CaBeP (#194) was studied in r²SCAN, where its atomic volume equals 17.0 Å^3/atom. Within rev-vdW-DF2, Sc5SbTe5 (#12) is found to have an atomic volume of 26.8 Å^3/atom. ordered CuBTe0.5Se1.5 (#5) was studied in HSE, where its atomic volume equals 18.1 Å^3/atom. Y5Ge6 (#65) was studied in r²SCAN, where its atomic volume equals 22.3 Å^3/atom. CaNi4P3 (P4/mmm) was studied in r²SCAN, where its atomic volume equals 13.2 Å^3/atom. γ-copper(I) bromide (#216) was studied in r2SCAN+rVV10, where its atomic volume equals 22.1 Å^3/atom. Measurements on it find a volume of 23.09 Å³/atom (diffraction). spinel Sn3N4 (Fd-3m) was studied in HSE, where its atomic volume equals 13.0 Å^3/atom. Within r²SCAN, Pr4Ga3Ge (#25) is found to have an atomic volume of 26.7 Å^3/atom. ordered MgTe0.75Se0.25 (#115) was studied in r²SCAN, where its atomic volume equals 31.8 Å^3/atom. Al3Se (R-3m) was studied in r²SCAN, where its atomic volume equals 19.2 Å^3/atom. Within r²SCAN, MgIn2GeN4 (I-42m) is found to have an atomic volume of 13.6 Å^3/atom. Within HSE, LuVO3 perovskite is found to have an atomic volume of 10.9 Å^3/atom.